DFT results

crystal, symmetry, case, theory, remark, result, expt.
GaAl2N3, No. 119, "uniaxial ε_[100] = +2.4%, ε_⊥ = 0", HSE06+BSE, -, RI at 589 nm (incl. excitons) 2.304, "GaAl2N3 (alloy, P63mc): refractive index = 2.211 (film, along c, prism coupling at 632.8 nm)"
Ti2NbZn, No. 65, -, DFT (PBEsol), -, a-axis length 4.598 Å; lattice parameter b 4.584 Å; c-axis length 6.054 Å; ρ_calc 6.613 g cm⁻³; mean NN distance 2.744 Å; mean Nb–neighbor distance (8 nearest neighbors) 2.745 Å, -
CaPd2Sn, No. 166, -, DFT (PBEsol), -, Debye temperature derived from elastic moduli 243.1 K, -
rhombohedral BiAlO3, No. 161, -, r2SCAN+D3(BJ), -, enthalpy of formation -2.3 eV/atom, -
Hf5NbPd2, No. 139, -, SCAN+rVV10, doubtful: it includes the strain energy of another functional's geometry, enthalpy of formation -0.4 eV/atom, -
MgCdPbSiPAs3, No. 1, -, LAK, -, average electron effective mass 0.08 m_e, -
Ta3NbRh4In2, No. 38, +1.6% (010) biaxial strain, OFR2, -, density of states N(E) averaged over approximately E_F ± 0.2 eV 0.726 states/eV per atom, -
AlRuGa, Pmmm, -, DFT (PBEsol), -, ρ(300 K) 8 micro-ohm cm, -
SnZrCl6, No. 148, -, SOGGA, -, average electron effective mass 0.62 m_e, -
InGaAl2N3Sb, No. 6, using the InGaAl2N3As cell parameters, DFT (PBEsol), without LO-TO splitting, highest Γ-point phonon frequency 627 cm^-1, -
YInO3, No. 194, -, HSE06 hybrid DFT, -, calculated minimum direct band gap 3.979 eV, -
Sn3Si4, No. 166, -, r2SCAN+SOC, -, density of states N(E) averaged over approximately E_F ± 0.4 eV 0.036 states/eV per atom, -